{"formula": "Fe₂IrRh₃Pt₃", "sg": "Cm, No. 8", "xc": "HSE06", "remark": "not the ground state; doubtful", "E_f [eV/atom]": -0.2}
{"formula": "Pb₄SnS₅", "sg": "I4/m, No. 87", "xc": "PET-OMat-S (machine-learned potential)", "E_f [eV/atom]": -0.5}
{"formula": "AgSnCl₃", "sg": "R3̄, No. 148", "xc": "r²SCAN+rVV10", "remark": "doubtful: it includes the strain energy of another functional's geometry", "E_f [eV/atom]": -0.9}
{"formula": "ordered TiTa₀.₅Nb₀.₅RuAl₅", "sg": "I4/mmm, No. 139", "xc": "TPSS", "E_f [eV/atom]": -0.3}
{"formula": "GeBiSbSe₄", "sg": "Pm, No. 6", "xc": "r²SCAN+rVV10", "E_f [eV/atom]": -0.3}
{"formula": "Zr2NiPt", "sg": "Pmc21", "xc": "r2SCAN", "E_f [eV/atom]": -0.8}
{"formula": "HZn₂BO₄", "sg": "P2₁, No. 4", "xc": "SOGGA", "remark": "doubtful: it includes the strain energy of another functional's geometry", "E_f [eV/atom]": -1.7, "measured": "formation enthalpy = -3030 kJ/mol for Zn4B2H2O8 (powder, solution calorimetry in hydrochloric acid)"}
{"formula": "La₂Y₆Ag₃Au", "sg": "I4mm, No. 107", "xc": "MACE-MPA-0 (machine-learned potential)", "E_f [eV/atom]": -0.3}